First-principles data

According to DFT-LDA, rock salt AlN with Mg on 8.33% of the cation sites and Hf on 8.33% of the cation sites (stress-free, one quasi-random Al40Mg4Hf4N48 cell) (remark: not checked against measurements) has a lattice constant a of 4.091 Å. According to GGA-PBEsol, Pt7Cu (Fm-3m, cubic) has a lattice constant a of 7.7642 Å. Measurements on Pt7Cu (Fm-3m) find a = 7.789 Å (diffraction). According to GGA-PBEsol, a (001)-oriented TiO2/HfO2 superlattice in the rutile structure (1 and 3 cation planes in turn, stress-free, space group Cmmm, the ideal rutile cell's axes a ≤ b) (remark: not checked against measurements) has a lattice constant a of 4.769 Å, a lattice constant b of 4.769 Å, a lattice constant c of 3.148 Å, a volume per formula unit of 35.81 Å³ and a largest deviation of a cell angle from 90° of 0.1 degrees. According to DFT-LDA, polar orthorhombic (Pca2_1) Hf0.5Zr0.5O2, La on 12.5% of cation sites, Si on 6.25% of cation sites, compensating O vacancies on 3.12% of O sites (stress-free, one quasi-random Hf13Zr13La4Si2O62 cell) (remark: not checked against measurements) has a lattice constant a of 5.280 Å, a lattice constant b of 5.064 Å and a lattice constant c of 5.078 Å. At the DFT-LDA level, AlN:Sc (33.3 cat%), layered hexagonal structure with the layers fixed flat (clamped to the wurtzite phase's (0001) plane at -2% biaxial strain, one quasi-random Al32Sc16N48 cell) (remark: not checked against measurements) shows a lattice constant a of 3.181 Å and a lattice constant c of 4.492 Å. At the DFT-LDA level, w-Al0.83Sc0.17N:Lu with Lu at 16.7% of cation sites (stress-free, one quasi-random Al32Sc8Lu8N48 cell) (remark: not checked against measurements) shows a lattice constant a of 3.269 Å and a lattice constant c of 4.989 Å. According to GGA-PBEsol, zinc-blende GaN doped with 12.5% Ca on the cation sublattice and compensated by 4.17% vacancies on the N sublattice (stress-free, one quasi-random Ga42Ca6N46 cell) (remark: not checked against measurements) has a lattice constant a of 4.583 Å. According to GGA-PBEsol, wurtzite AlN alloyed with Ca and Zr at 8.33% and 8.33% of the cation sites, respectively ((0001) film at +2% biaxial strain, one quasi-random Al40Ca4Zr4N48 cell) (remark: not checked against measurements) has a lattice constant a of 3.278 Å and a lattice constant c of 4.953 Å.